Computed values

tetragonal LiMn2Ni9 (P4/mmm) | r2SCAN, for the best-conducting or the mean polarisation | first plasmon energy Ep (best-conducting or mean polarisation) 10.23 eV
orthorhombic RuZn5 (Immm) | r2SCAN meta-GGA | magnetic moment per atom 0.0 Bohr magnetons per atom
orthorhombic perovskite AlO3Sc | r2SCAN+rVV10 | density 4.33 g cm⁻³ | decomposition energy (negative if stable) 3 meV/atom | atomization energy per atom 6.93 eV atom⁻¹ [measured: density = 4.28 g/cm³ (perovskite)]
Al2O4Zn spinel | Boltzmann equation in r2SCAN | Wigner coherence term as a fraction of the total lattice thermal conductivity at 300 K (r2SCAN, Boltzmann transport) 3.32 % | κL,max/κL,min at 300 K (r2SCAN, BTE) 1.00 | r2SCAN BTE phonon thermal conductivity κph in the direction of poorest heat conduction at 300 K 29.18 W/m-K | average phonon broadening relative to mode frequency at 300 K from the BTE with the r2SCAN functional 0.80 % | mean phonon thermal conductivity at 300 K calculated with the r2SCAN functional 29.18 W/m-K [measured: thermal conductivity = 27.3 W/(m K) (ceramic, 97.0% dense, xenon flash)]
orthorhombic BiS3Sc (Pnma) | r2SCAN+rVV10 | bulk modulus 48 GPa
monoclinic O4PbZr (P2/c) | r2SCAN+rVV10 | magnetic moment per atom 0.0 Bohr magnetons per atom
chalcopyrite CaGeN2 | MPB, on r2SCAN with the gap of HSE06 | shortest wavelength with anomalous dispersion in a waveguide 587 nm
tetragonal GaGeMg4Pt2 (P4/mmm) | r2SCAN, from the optical spectrum | Drude plasma energy ħω_p 7.18 eV
rhombohedral Cu3TbTe3 (R-3) | HSE06 hybrid DFT | formation energy per atom -0.7 eV atom⁻¹
trigonal In2Mg2S4Se (P-3m1) | rev-vdW-DF2 | density 3.86 g cm⁻³ | decomposition energy (negative if stable) 47 meV/atom
rhombohedral MgNi4O8 (R-3m) | r2SCAN+U, with HSE06's ε∞ | max. Gamma-point phonon frequency (incl. LO/TO splitting) 683 cm^-1 | highest principal index of refraction 2.88
monoclinic HgS3Sn (P2_1/m) | r2SCAN+rVV10 | density 5.85 g cm⁻³ | decomposition energy (negative if stable) 41 meV/atom | atomization energy per atom 3.06 eV atom⁻¹
2H-BaNiO3 | BSE on r2SCAN | X-ray linear dichroism (XLD) at the oxygen K edge 2.75 Mb | Bethe-Salpeter exciton binding energy Eb of the first O 1s absorption peak 1.8 eV
rhombohedral CrO6Sc3 (R-3), temperature: 300, grain: 20 | Boltzmann equation in PBEsol | mean frequency-normalised phonon broadening at 300 K from Boltzmann transport with the PBEsol functional 0.99 % | κC/(κP + κC) at T = 300 K (PBEsol phonon BTE) 4.08 %
rutile GeO2 (P4_2/mnm) | a thermal average over PBEsol's bands (fitted to HSE06's) | electron conductivity effective mass (HSE06) 0.276 mₑ
orthorhombic CaFeOSe (Pnma) | r2SCANh | computed E_gap 2.6 eV [measured: optical gap = 1.83 eV (taking the gap as indirect, at room temperature, by optical absorption, on a single crystal)]